Crystal; Symmetry; Case; Functional; Remark; Result; experimental value
Al3PAsSb; Cm, monoclinic; -; PBEsol; doubtful; "direction-averaged optical dielectric constant 10.09; orientationally averaged refractive index in the long-wavelength limit 3.177"; -
W2NiCoO8; C2/m, monoclinic; -; r2SCAN; -; magnetic moment per atom 0.4 μ_B/atom; -
2H-BaCoO3; P63/mmc; +1% biaxial strain in the (0001) plane; PBEsol; -; strain component in the direction normal to (0001) -0.260 %; -
RuMnCoSi; F-43m; -; PBEsol; -; "unit-cell parameter a 5.723 Å; crystal density 8.611 g/cm3; average distance from each atom to its closest neighbor 2.478 Å"; -
BiOBr (bismuth oxide bromide); Pnma, orthorhombic; +0.75% biaxial strain parallel to (001); r2SCAN+D4; -; "direction-averaged optical dielectric constant 5.697; orientationally averaged refractive index in the long-wavelength limit 2.387"; BiOBr (layered BiOBr, P4/nmm): refractive index 2.2 (nanostructure, at 1550 nm, in the basal plane, spectral ellipsometry)
PtK2H4; I4/mmm, tetragonal; -1.6% [100] uniaxial strain; PBEsol; without LO-TO splitting; highest optical phonon frequency at Γ 2060 cm⁻¹; -
PbSi2CGe2; Imm2; -; vdW-DF-cx; -; DOS near EF (about ±0.2 eV) 0.381 states/eV per atom; -
NbRu2PbO6; P4/mmm, tetragonal; -; MACE-MPA-0 (machine-learned potential); -; formation energy per atom -1.0 eV per atom; -
ScTe; P63/mmc; +3% uniaxial strain along [0001]; LDA; -; theoretical E_gap 0.0 eV; -
LaRbS2; R-3m, rhombohedral; +2.4% biaxial strain parallel to (10-10); PET-OMAD-S (machine-learned potential); -; "E_strain 5.996 meV per atom; average in-plane stress (tensile positive) 1.358 GPa"; -
Zn5HgSe6; Pm, monoclinic; +2% biaxial strain in (001), no Poisson relaxation; PBEsol; -; effective mass of electrons 0.05 m_e; -
TiHfSi2; Pmc2_1, orthorhombic; -; PBE; -; average volume per atom 16 Å3/atom; -
wurtzite cadmium selenide; -; -; PBE+D3(BJ); -; elastic Debye temperature θD 170.3 K; Debye temperature 181 K
Ru4NbMoTi2; Pmmm, orthorhombic; -3.6% biaxial strain parallel to (100); PBE; -; "unit-cell parameter a 3.162 Å; lattice parameter b 5.851 Å; lattice constant c 6.269 Å; crystal density 9.864 g/cm3; average distance from each atom to its closest neighbor 2.636 Å; shortest Nb nearest-neighbour distance 2.722 Å"; -
SrLaCuO4; Fmm2; -; PBEsol; -; average volume per atom 13 Å3/atom; -
IrPtSi; F-43m, cubic; -; MACE-MPA-0 (machine-learned potential); -; lowest zone-center optical phonon frequency (negative if imaginary) 159.7 cm⁻¹; -